Calculated properties

HSE06 run on MoPt2-type VPt₂ (remark: without LO-TO splitting) finished: highest phonon wavenumber at q = 0 (without LO–TO splitting) = 239 cm-1
PBEsol run on iron(II) diphosphate (C2/m) (remark: without LO-TO splitting) finished: highest phonon wavenumber at q = 0 (without LO–TO splitting) = 1124 cm-1
HSE06 run on Pb1 Ta2 (I4/mmm), -2.4% biaxial strain in the (110) plane (remark: without LO-TO splitting) finished: highest phonon wavenumber at q = 0 (without LO–TO splitting) = 183 cm-1
r²SCAN run on FeSeS (Pmn21), +0.75% shear strain between [010] and [001] (remark: without LO-TO splitting) finished: highest phonon wavenumber at q = 0 (without LO–TO splitting) = 407 cm-1
r²SCAN run on tetragonal iron hemiboride (I4/mcm) (remark: without LO-TO splitting) finished: highest phonon wavenumber at q = 0 (without LO–TO splitting) = 577 cm-1
PBEsol run on As4 Be2 Si1 Sn1 (I4̄) (remark: without LO-TO splitting) finished: highest phonon wavenumber at q = 0 (without LO–TO splitting) = 563 cm-1
r²SCAN run on 1T-palladium diselenide, +1% uniaxial strain along [0001] (remark: without LO-TO splitting) finished: highest phonon wavenumber at q = 0 (without LO–TO splitting) = 232 cm-1; vs measured: unstrained PdSe2 (orthorhombic puckered pentagonal layered, Pbca): highest zone-centre phonon = 271.5 cm⁻¹ (300 K, Raman)
PET-OMat-S (machine-learned potential) run on PtAg5 (Cmmm) (remark: without LO-TO splitting) finished: highest phonon wavenumber at q = 0 (without LO–TO splitting) = 166 cm-1
r²SCAN run on hexagonal zirconium(II) oxide, +3.6% shear strain between [0001] and [1-100] (remark: without LO-TO splitting) finished: highest phonon wavenumber at q = 0 (without LO–TO splitting) = 535 cm-1
PBEsol run on Ag1 Cd1 Cs1 Te2 (I4̄m2) (remark: without LO-TO splitting) finished: highest phonon wavenumber at q = 0 (without LO–TO splitting) = 141 cm-1
r²SCAN run on Ag2 Cd1 S4 Sn1 (I4̄2m) (remark: without LO-TO splitting) finished: highest phonon wavenumber at q = 0 (without LO–TO splitting) = 336 cm-1
PBEsol run on La2 Ni1 Zn1 (Amm2) (remark: without LO-TO splitting) finished: highest phonon wavenumber at q = 0 (without LO–TO splitting) = 182 cm-1
PBEsol run on Ba1 Cu1 Sn3 (I4mm), -0.5% biaxial strain in the (100) plane (remark: without LO-TO splitting) finished: highest phonon wavenumber at q = 0 (without LO–TO splitting) = 182 cm-1
r²SCAN run on As1 K1 Li1 Rb1 (P2₁/m) (remark: without LO-TO splitting) finished: highest phonon wavenumber at q = 0 (without LO–TO splitting) = 487 cm-1
r2SCAN+D3(BJ) run on Bi2 Cu2 O2 S1 Se1 (P4mm), +2.4% uniaxial strain along [001], other dimensions held (remark: without LO-TO splitting) finished: highest phonon wavenumber at q = 0 (without LO–TO splitting) = 436 cm-1
r²SCAN run on Cu2 In1 (C2/c) (remark: without LO-TO splitting) finished: highest phonon wavenumber at q = 0 (without LO–TO splitting) = 207 cm-1